With hybrid DFT (HSE06), we obtain for a (11-20) film of Hf₄InC₂Sb (thickness t ≈ 8 Å (ordered-cell indices), Bi substitution at the outermost Sb sites) an electronic DOS in a window of about ±0.2 eV centered on the Fermi energy of 0.404 states/eV per atom.

With DFT-PBEsol, we obtain for a neutral phosphorus vacancy defect (VP) (site 4 of 8) in rhombohedral In₆GaAlP₈ (space group R3m) (48-atom supercell, elemental reference states) a ΔE_f of 3.52 eV.

Calculations on the (001) facet of tetragonal Mn₄Al₃ (space group I4/mmm) (10.4 Å thick) with DFT (r2SCAN) yield a theoretical electronic band gap of 0.00 eV.

With rev-vdW-DF2, we obtain for monoclinic Ca₂Pt₂SiGe (space group P2₁) (remark: doubtful: it includes the strain energy of another functional's geometry) an enthalpy of mixing ΔH_mix from the P213 end members CaPtSi and CaPtGe of -3.178 meV atom⁻¹.

Calculations on Zr6C2NSe3 (space group C2/m) with DFT (LDA) yield an electronic DOS in a window of about ±0.4 eV centered on the Fermi energy of 0.400 states/eV per atom.

With DFT (r2SCAN), we obtain for Cd5STeSe3 (space group Pm) a theoretical electronic band gap of 0.69 eV.

With MACE-MPA-0 (machine-learned potential), we obtain for tetragonal DyNi₂P₂ (space group I4/mmm) a formation energy of -1.03 eV/atom.

Calculations on the (010) facet of monoclinic Sr₂Ag₂Ge (space group C2/c) (8.9 Å thick) with DFT (r2SCAN) yield an electronic DOS in a window of about ±0.2 eV centered on the Fermi energy of 0.422 states/eV per atom.

Calculations on a neutral silicon vacancy defect (VSi) (site 4 of 4) in orthorhombic GeSi₂ (space group Amm2) (36-atom supercell, Ge-rich conditions) with DFT-PBEsol yield a ΔE_f of 2.99 eV.

With HLE17, we obtain for SbSeO (space group C2) a m_e* of 0.47 m₀.

With PET-OMAD-S (machine-learned potential), we obtain for cubic LiSr₄B₃N₆ (space group Im3̄m) an average volume per atom of 14.4 Å³/atom. Experimentally, it has a volume of 14.80 Å³/atom (diffraction).

With r2SCAN+rVV10, we obtain for the (010) facet of monoclinic Ba₂MnB₂O₆ (space group C2/m) (8.0 Å thick) (remark: not the ground state) an E_vac − E_VBM of 4.25 eV.